DFT results

Crystal  Space group  System  Theory  Result  experiment
CdLi2Pb  Fm-3m, no. 225  -  DFT-PBE  volume per atom 20.1 Å³/atom  volume = 18.71 Å³/atom (diffraction)
Si5P6O25  R-3  -  DFT-PBE  volume per atom 12.4 Å³/atom  -
C3GeSn4  R3m, no. 160  +2.4% (0001) biaxial strain  rev-vdW-DF2  volume per atom 19.6 Å³/atom  -
RhRu2  C2/c, no. 15  -1.2% strain applied along the [001] axis  DFT-r2SCAN  longest Ru–neighbour distance in the first coordination sphere 2.716 Å; ⟨ε⊥⟩ 0.370 %  -
Hf2Zr3MoN6  Cm  -2.25% biaxial strain in the (100) plane  DFT-PBE  longest Hf–neighbour distance in the first coordination sphere 2.343 Å; strain along the (100) plane normal 1.926 %  -
Si4Ti3Zr  Pmmm, no. 47  -  DFT-PBEsol  average DOS within approximately ±0.2 eV of the Fermi level 0.551 states/eV per atom  -
CdS5SeZn5  P3m1, no. 156  -  DFT-PBE  effective mass of electrons 0.15 mₑ  -
HgS  P63mc  -  DFT-PBEsol  volumetric mass density 7.564 g/cm3; mean nearest-neighbour distance 2.549 Å; cell parameter a 4.165 Å; c lattice constant 13.60 Å; mean distance between the mercury site and the 4 closest atoms 2.550 Å  HgS (phase not stated): density = 8.1 g/cm³
defect chalcopyrite mercury thiogallate  -  -  PET-OMat-S (machine-learned potential)  formation energy from the elements -0.55 eV atom⁻¹  -
Al2CoIr  P4/mmm, no. 123  -  DFT-PBE  formation energy from the elements -0.78 eV atom⁻¹  -
HfTa2Ge6  C222  -2% biaxial strain in the (100) plane  PET-MAD-S 1.6 (machine-learned potential)  E_strained − E_unstrained 15.35 meV/atom; mean in-plane normal stress in the tension-positive convention -7.806 GPa  -
TiCoSi  P-62m  -3.6% biaxial strain in the (11-20) plane  DFT-PBE  average DOS within approximately ±0.2 eV of the Fermi level 0.854 states/eV per atom; mean in-plane normal stress in the tension-positive convention -13.42 GPa  -
D022 Ni3Ta  I4/mmm, no. 139  -  DFT-PBEsol  ρλ figure of merit for basal-plane transport 12.10 10⁻¹⁶ Ω m²; ρλ figure of merit for c-axis transport 16.28 10⁻¹⁶ Ω m²  -
tetragonal TlInSe2  I4/mcm  -  DFT-r2SCAN  softest optical mode frequency at q = 0 (negative if unstable) 13.79 cm-1  -
SeTeV  -  nanosheet, under an in-plane biaxial strain of +0.5%  DFT-PBE  VBM depth below vacuum 5.26 eV  -
NaAgS  I4/mmm  -  LAK  effective mass of electrons 0.46 mₑ  -